DFT results

Formula, Symmetry, Case, Method, Remark, Result, measured
MoSiC₂, "P6₃mc, no. 186", "+2% (0001) biaxial strain, out-of-plane dimension fixed", DFT (PBEsol), -, energy relative to the unstrained structure 14.56 meV/atom; direction-averaged in-plane stress σip (positive for tension) 9.849 GPa, -
YbSi, "Cmcm, no. 63", biaxially strained by +1% in the (100) plane, DFT (PBE), -, a-axis lattice constant 4.476 Å; cell parameter along the b axis 10.77 Å; lattice parameter c 3.915 Å; density ρ 7.079 g/cm3; mean nearest-neighbor separation 2.761 Å; minimum first-shell coordination distance d_min of Yb 3.068 Å, "YbSi (Cmcm): a = 4.19, c = 3.77 Å (on the paper's own axes); unstrained YbSi (Cmcm): density = 8.169 g/cm³ (X-ray)"
ZrNbSi₂, "Pmmm, no. 47", under 5 GPa pressure, DFT (PBEsol), -, mean density of states in a window of roughly ±0.2 eV centred on EF 0.553 states/eV per atom, -
Ge3S5Se, P3m1, -, r²SCAN+D3(BJ)-ATM+SOC, doubtful: it includes the strain energy of another functional's geometry, heat of formation -0.30 eV atom⁻¹, -
M'-YTaO4, P2/c, -1.5% biaxial strain in the (001) plane, HSE06 hybrid DFT, -, calculated band-gap energy 5.62 eV, "unstrained YTaO4 (P2/c): band gap = 5.1 eV (powder, absorption edge and luminescence excitation)"
rhombohedral double perovskite Ba₂BiTaO₆, -, -, SevenNet-0 (machine-learned potential), -, cell volume per atom 16.2 Å^3/atom, -
NaAgCl₂, "P3̄m1, no. 164", biaxially strained by -2.25% in the (0001) plane, DFT (PBEsol), -, effective mass of electrons 0.39 mₑ, -
InGaSe2, -, sheet, r2SCAN meta-GGA, doubtful, ionisation energy 6.09 eV, -
alpha-cristobalite GaPO₄, -, "ε_[010] = -1.6%, uniaxial", DFT (PBEsol), -, effective mass of electrons 0.54 mₑ, -
NiAg, "R3̄m, no. 166", using the NiCu cell parameters, DFT (PBEsol), -, calculated band-gap energy 0.00 eV, -
HfTiS₄, "P2/m, no. 10", -, PBE+D3(BJ), -, a-axis lattice constant 5.637 Å; cell parameter along the b axis 3.492 Å; lattice parameter c 6.038 Å; density ρ 4.954 g/cm3; mean nearest-neighbor separation 2.449 Å; lattice parameter β (conventional cell) 90.04 degrees, -
CuScO₂, "R3̄m, no. 166", using the CuInO₂ cell parameters, HSE03+SOC, -, calculated lowest direct bandgap 3.460 eV, "unstrained CuScO2 (3-layer polytype, R-3m): optical gap = 3.88 eV (powder, UV-vis absorption spectra)"